Simulation summary

DFT-HSE06 run on NbRu2Fe in P4/mmm, (110) surface, 11.0 Å film finished: electron work function = 4.64 eV
DFT-PBEsol run on Au₄In₂Sb(10-11) slab in R-3m, t_film = 6.2 Å finished: electron work function = 4.43 eV
HSE03 run on RuCoNi(110) slab in I4mm, t_film = 10.8 Å (remark: doubtful) finished: electron work function = 4.29 eV
vdW-DF-C09 run on Mg₄In₃Ga₂(110) slab in C2/m, t_film = 8.0 Å (remark: doubtful: the cells may differ in a second way, such as a distortion that only some of them made, so their differences needn't come from the stated change) finished: electron work function = 3.81 eV
vdW-DF-cx run on Ag₂CrO₂, (10-10) slab, slab thickness of about 10 Å finished: electron work function = 4.43 eV
DFT-HSE06 run on omega-phase titanium(10-11) slab, t_film = 20.5 Å finished: electron work function = 4.02 eV; vs measured: Ti (P63/mmc): work function 4.33 eV
BLYP run on HfRu2Ge in Fm-3m, (110) surface, 4.4 Å film finished: electron work function = 3.58 eV
DFT-PBEsol run on In₈GaBi₂(010) slab in Immm, t_film = 8.0 Å finished: electron work function = 3.99 eV
DFT-PBEsol run on Ni5In3Sn2 in Cmcm, (110) surface, 7.9 Å film finished: electron work function = 4.40 eV
PBEsol+D3(BJ) run on In₂Al(001) slab in C2/c, t_film = 6.7 Å finished: electron work function = 4.09 eV
r²SCAN+SOC run on Mg₄PtPdGe₂(11-20) slab in P-6m2, t_film = 8.8 Å finished: electron work function = 4.14 eV
DFT-HSE06 run on Ta2Nb in I4/mmm, (100) surface, 11.5 Å film finished: electron work function = 3.63 eV
HISS run on Sc₃Pt₂Ga₃, (10-10) slab, ~12 Å thick, indexed on the ordered crystal's axes, outermost Pt replaced by Pd finished: electron work function = 3.45 eV
DFT (LDA) run on ZrReS₄ in C2/m, 2D sheet, 3L finished: electron work function = 5.86 eV
DFT-r2SCAN run on Sr₆InAl(100) slab in I4/mmm, t_film = 8.6 Å finished: electron work function = 2.79 eV
DFT-r2SCAN run on CrMnSe₄, neutral Mn on the Cr site in a sheet, 36-atom supercell finished: electron work function = 5.82 eV
DFT-HSE06 run on Pt₂Cu(001) slab in Cmcm, t_film = 7.7 Å finished: electron work function = 5.28 eV
DFT-HSE06 run on Sc4PtCu2Al in R-3m, (11-20) surface, 9.2 Å film finished: electron work function = 3.63 eV
AM05 run on Au₈Ag₃In₂(110) slab in Cmmm, t_film = 21.0 Å finished: electron work function = 4.39 eV
DFT (LDA) run on Ru₃Ir(11-20) slab in P-6m2, t_film = 8.1 Å finished: electron work function = 4.92 eV
DFT-r2SCAN run on BaFeSi3, (100) film, about 8 Å thick (on the ordered crystal's own axes) (remark: doubtful) finished: electron work function = 3.09 eV
DFT-HSE06 run on PdZn₅(10-10) slab in P-62m, t_film = 16.3 Å (remark: doubtful) finished: electron work function = 3.94 eV
optB88-vdW run on MgHfAs2 in R3m, (11-20) surface, 9.5 Å film finished: electron work function = 4.73 eV
DFT-r2SCAN run on TiVN(100) slab in P2₁/c, t_film = 10.0 Å finished: electron work function = 3.19 eV